Computed values

We ran PBE on B2 PtAl in Pm-3m and found that its unit-cell edge length a is 3.088 Å, its density is 12.52 g/cm3, its average nearest-neighbor distance ⟨d_NN⟩ is 2.674 Å and its shortest nearest-neighbor distance is 2.674 Å. In the lab, PtAl (P213) shows a density of 12.8 g/cm³ (X-ray).
When BaSrHf2O6 in Cmmm is calculated with PBE, the unit-cell edge length a is 8.341 Å, the b lattice parameter is 8.341 Å and the lattice constant c is 4.168 Å.
We ran PBE on Mo substituting for Nb in Tl3NbSe4 in I-43m (1 in 4) and found that its unit-cell edge length a is 8.028 Å, its mean dopant-site bond length (CN = 4) is 2.375 Å and its ΔV_atom/V_atom is -0.488 %.
We ran PBE+D3(BJ) on 1T-HfS2 in P-3m1 and found that its unit-cell edge length a is 3.598 Å, its lattice constant c is 5.756 Å, its density is 6.243 g/cm3, its average nearest-neighbor distance ⟨d_NN⟩ is 2.536 Å and its mean layer spacing is 5.756 Å. Measurements on it find a = 3.622, c = 5.88 Å (C6) and a density of 6.03 g/cm³ (hexagonal, theoretical density).
We ran PBEsol on VSi5C6 in P-4m2 and found that its unit-cell edge length a is 3.093 Å and its lattice constant c is 13.20 Å.
We ran r²SCAN on AlGa2In3N6 in Cm and found that its unit-cell edge length a is 12.31 Å, its b lattice parameter is 3.336 Å and its lattice constant c is 7.994 Å.
When Sn substituting for Al in AlGaIn2O6 in R3 (on 1 of 4 sublattice sites) is calculated with PBE, the unit-cell edge length a is 5.290 Å, the lattice constant c is 14.39 Å, the mean dopant-site bond length (CN = 6) is 2.096 Å and the ΔV_atom/V_atom is 3.624 %.
When Mn substituting for vanadium in AlB2-type B2V (on 1 of 8 sublattice sites) is calculated with PBE, the unit-cell edge length a is 2.995 Å, the lattice constant c is 3.039 Å, the mean dopant-site bond length (CN = 12) is 2.298 Å and the ΔV_atom/V_atom is -0.210 %.
We ran PBEsol on SiC in Amm2 (under +3% of biaxial strain in the (001) plane (on the ordered crystal's own axes)) and found that its unit-cell edge length a is 3.180 Å, its b lattice parameter is 6.475 Å and its lattice constant c is 8.805 Å.
We ran PBE on Mn substituting for Cu in stannite Cu2GeSe4Zn (on 1 of 8 sublattice sites) and found that its unit-cell edge length a is 5.698 Å, its lattice constant c is 11.36 Å, its mean dopant-site bond length (CN = 4) is 2.503 Å and its ΔV_atom/V_atom is 1.670 %.
We ran PBE on GeNi2Si in P2_1/m and found that its unit-cell edge length a is 5.294 Å, its b lattice parameter is 3.403 Å, its lattice constant c is 5.766 Å, its density is 6.973 g/cm3, its average nearest-neighbor distance ⟨d_NN⟩ is 2.317 Å and its β angle of the conventional unit cell is 90.06 °.
We ran PBE+D3(BJ) on I substituting for Se (next to 3 Mo) in CrMoS2Se2 in P3m1 (doped with 25% iodine) and found that its unit-cell edge length a is 3.188 Å, its lattice constant c is 12.49 Å, its mean dopant-site bond length (CN = 3) is 2.835 Å and its ΔV_atom/V_atom is 2.923 %.
We ran PBEsol on Li2O3Ti in C2/c and found that its unit-cell edge length a is 5.136 Å, its b lattice parameter is 8.558 Å, its lattice constant c is 5.020 Å, its density is 3.560 g/cm3, its average nearest-neighbor distance ⟨d_NN⟩ is 1.981 Å and its β angle of the conventional unit cell is 111.9 °. When Li2O3Ti (β, C2/c) is measured, the density is 3.412 g/cm³ (ceramic, biphasic sample, nominal 50 mol% Li2O3Ti in Li4SiO4, XRD Rietveld refinement).
When Al substituting for Mg in MgO2Zn in R3m (doped with 25% aluminum) is calculated with PBEsol, the unit-cell edge length a is 3.231 Å, the lattice constant c is 15.71 Å, the mean dopant-site bond length (CN = 4) is 1.816 Å and the ΔV_atom/V_atom is 0.033 %.
When a film with its surfaces parallel to the (100) planes of BiIn (thickness: approx. 10 Å) is calculated with PBE, the unit-cell edge length a is 4.949 Å, the b lattice parameter is 5.083 Å, the average nearest-neighbor distance ⟨d_NN⟩ is 3.165 Å and the thickness between the outermost atoms is 7.341 Å.
When Bi substituting for W (site 2 of 2) in Mo2SSe7W2 in P3m1 (on 1 of 6 sublattice sites) is calculated with PBE+D3(BJ), the unit-cell edge length a is 3.325 Å, the lattice constant c is 25.26 Å, the mean dopant-site bond length (CN = 6) is 2.804 Å and the ΔV_atom/V_atom is 3.404 %.
When NbS2Cl2 in C2/m is calculated with PBE+D3(BJ), the unit-cell edge length a is 6.202 Å, the b lattice parameter is 11.06 Å, the lattice constant c is 6.575 Å, the density is 3.593 g/cm3, the average nearest-neighbor distance ⟨d_NN⟩ is 2.327 Å and the β angle of the conventional unit cell is 110.9 °. Experiment gives it a = 6.278, b = 11.091, c = 6.693 Å (crystal structure determination, on the paper's own axes) and a density of 3.45 g/cm³ (monoclinic, X-ray density).
When CaCuAlSb2 in P3m1 is calculated with PBEsol, the unit-cell edge length a is 4.395 Å, the lattice constant c is 7.577 Å, the density is 4.900 g/cm3, the average nearest-neighbor distance ⟨d_NN⟩ is 2.697 Å and the shortest nearest-neighbor distance is 2.553 Å.
When Ge5C in Imm2 is calculated with PBE, the unit-cell edge length a is 3.786 Å, the b lattice parameter is 11.41 Å, the lattice constant c is 5.404 Å, the density is 5.336 g/cm3, the average nearest-neighbor distance ⟨d_NN⟩ is 2.186 Å and the shortest nearest-neighbor distance is 2.018 Å.
When K3NaO6Te2 in P-3 is calculated with PBEsol, the unit-cell edge length a is 6.110 Å, the lattice constant c is 6.717 Å, the density is 3.759 g/cm3, the average nearest-neighbor distance ⟨d_NN⟩ is 2.147 Å and the average distance from Te to its 3 nearest neighbors is 1.882 Å.
When CaF2-type CoSi2 is calculated with r²SCAN, the unit-cell edge length a is 5.313 Å, the density is 5.097 g/cm3, the average nearest-neighbor distance ⟨d_NN⟩ is 2.301 Å and the shortest nearest-neighbor distance is 2.301 Å. In experiments on it, a = 5.365 Å (cubic) and the density is 4.94 g/cm³ (cubic, theoretical density).
When BiO3Ru in R3c is calculated with PBEsol, the unit-cell edge length a is 5.735 Å and the lattice constant c is 12.41 Å.
We ran r²SCAN on GeN8Si5 in Pm and found that its unit-cell edge length a is 7.660 Å, its b lattice parameter is 2.934 Å, its lattice constant c is 7.685 Å and its β angle of the conventional unit cell is 119.8 °.
When ZrTa4C5 in C2/m is calculated with r²SCAN, the unit-cell edge length a is 10.57 Å, the b lattice parameter is 3.184 Å and the lattice constant c is 7.815 Å.